| Formula | Space group | System | lab value | Theory | Volume [Å³ per atom] |
|---|---|---|---|---|---|
| Ag1 O6 Sc1 Te2 | P-3m1 | - | - | r²SCAN | 18.2 |
| Fe2Ni2Ir | C2/m | - | - | r²SCAN | 12.1 |
| Lu1 Mo1 O3 | P-1 | NM calculation | - | r²SCAN | 11.9 |
| Cr2 Ru1 S5 | P-1 | - | - | r2SCAN+rVV10 | 16.0 |
| Pd2 Se4 Ta1 | Pbam | - | - | r2SCAN+rVV10 | 20.5 |
| Ga2 Pt1 | I4_1/acd | - | Ga2 Pt1 (Fm-3m): volume = 17.21 Å³/atom (diffraction) | GGA-PBEsol | 16.7 |
| NbFeC | P4/nmm | - | - | r²SCAN | 11.8 |
| Ba3 La1 O12 Ti1 V3 | R-3m | - | - | r²SCAN | 12.3 |
| MgCoPdO3 | P2/m | - | - | r2SCAN+U | 10.0 |
| B1 Cu2 Nb2 | P-1 | - | - | r²SCAN | 12.8 |
| Cr1 Mg1 O6 P1 | C2/m | - | - | r2SCAN+U | 10.8 |
| B2 Ni2 Tc1 | Pmmn | - | - | r²SCAN | 9.1 |
| VMo2S6 | Cmcm | - | - | r2SCAN+rVV10 | 17.6 |
| Cr1 Nb1 Ru1 Se6 | Cm | - | - | r2SCAN+rVV10 | 20.2 |
| Fe1 Hf1 Mn3 Nb1 | P6_3mc | - | - | r²SCAN | 14.3 |
| Cu3 Na1 Te2 | R3m | - | - | r2SCAN+rVV10 | 21.1 |
| Ca1 Mn2 P2 | I4/mmm | - | - | r2SCAN+rVV10 | 18.0 |
| P3 Ru2 Ti1 | P2_1/c | - | - | r2SCAN+rVV10 | 13.8 |
| tetragonal Mn3Ge | - | - | - | r²SCAN | 13.8 |
| Mn3 P2 | Cmcm | - | - | r2SCAN+rVV10 | 13.8 |
| Cd1 Mg1 O3 Zn1 | P6_1 | - | - | r²SCAN | 13.1 |
| Au2 In1 Se5 Y1 | P-1 | - | - | r2SCAN+rVV10 | 27.6 |
| AlCr2TiN4 | P3m1 | - | - | r²SCAN | 9.7 |
| Al2 O5 Ru1 | C2/c | - | - | r2SCAN+U | 9.5 |
| AcCoNi4 | Cmmm | - | - | GGA-PBEsol | 14.3 |
| La2 Mg2 Te5 | Pm | - | - | r2SCAN+rVV10 | 34.1 |
| Rh2 Sb3 Y3 | I4/mmm | - | - | r²SCAN | 24.2 |
| O2 Si1 | C2/m | - | O2 Si1 (P3121): volume = 12.58 Å³/atom (diffraction) | r²SCAN | 10.2 |
| SrAu5Al2As | P4/mmm | - | - | r²SCAN | 23.1 |
| MnCuGa | Imma | - | - | r²SCAN | 13.8 |
| Cu2AuO3 | C2 | - | - | r²SCAN | 11.0 |
| B1 Fe2 Tc1 | Cmcm | - | - | r²SCAN | 10.5 |